Calculated properties

Compound & Symmetry & Functional & Compression modulus [GPa] & experiment \\
\hline
AgHg2TlS4 & I-42m & PET-OMat-S (machine-learned potential) & 48 & - \\
hexagonal CaC6 & P6_3/mmc, No. 194 & HSE06 & 161 & CaC6 (rhombohedral, R-3m): bulk modulus 119 GPa (300 K, synchrotron x-ray diffraction in diamond-anvil cell) \\
MgZn2HgSe2Te2 & Pm & MACE-MPA-0 (machine-learned potential) & 42 & - \\
tetragonal Y2Co2In & P4/mbm, No. 127 & PBEsol & 92 & - \\
orthorhombic Pb2CdTe3 & Immm, No. 71 & PBEsol & 47 & - \\
tetragonal Ca2LaZn3 & P4/mmm, No. 123 & PET-MAD-S 1.6 (machine-learned potential) & 38 & - \\
tetragonal BaCuSn & P4/nmm, No. 129 & PBEsol & 35 & - \\
Pt7Cu5 & Pmm2 & PBEsol & 234 & - \\